Calculated properties

We ran HSE06 on Nb3ZrC4 (space group #65) and found that its calculated E_gap is 0.00 eV.
We ran r²SCAN on ZnIrBa2N (space group #123) (uniaxial strain ε = -1% along [110]) and found that its unit-cell parameter a is 5.797 angstrom, its lattice parameter c is 3.770 angstrom, its density ρ is 7.161 g cm⁻³, its mean nearest-neighbour (NN) spacing is 2.605 angstrom, its shortest bond length from Ba to its first coordination sphere is 2.898 angstrom and its largest Ba–ligand distance in the first coordination shell is 2.898 angstrom.
We ran PBEsol on LaCaBa2Sb2 (space group #115) (in the unit cell of Ba2CaScSb2) (remark: without LO-TO splitting) and found that its highest phonon wavenumber at q = 0 (without LO–TO splitting) is 175 cm-1.
We ran RS-DDH on Al2GaBP4 (space group #25) (pressurized to 3 GPa) and found that its calculated E_gap is 1.52 eV.
We ran PBEsol on Ga2IrRu (space group #225) (remark: doubtful) and found that its average electron speed at the Fermi level is 7.065 10⁵ m/s.
We ran PBEsol on BiTiSe2 (space group #187) and found that its average electron speed at the Fermi level is 4.011 10⁵ m/s, its spin polarization near EF is -0.08 % and its largest on-site spin moment is 0.269 μ_B.
We ran SevenNet-0 (machine-learned potential) on AlLaO3 (space group #74) and found that its volume is 11.1 A^3/atom. When AlLaO3 (Pm-3m) is measured, the volume is 11.11 Å³/atom (diffraction).
When Hf2H4SeS3 (space group #8) is calculated with r2SCAN+D3(BJ) (remark: doubtful: the cell and its end members may not have kept one structure), the mixing enthalpy with respect to C2/m HfH2Se2 and C2/m HfH2S2 is 0.433 meV per atom.
We ran SevenNet-0 (machine-learned potential) on Zn6Te5O (space group Pm) and found that its ΔEf is -0.53 eV/atom.
When Cu4Hg (space group #87) (uniaxial strain ε = -2% along [110]) is calculated with SG4, the DOS near EF (about ±0.2 eV) is 0.286 states/eV per atom, the strain energy Es is 1.078 meV per atom and the uniaxial stress (tension positive) is -1.109 GPa.
We ran PBEsol on GaPO2S2 (space group #1) (remark: without LO-TO splitting) and found that its highest phonon wavenumber at q = 0 (without LO–TO splitting) is 992 cm-1.
When Al3BN2P2 (space group #115) is calculated with PBEsol, the θD^el is 792.9 K.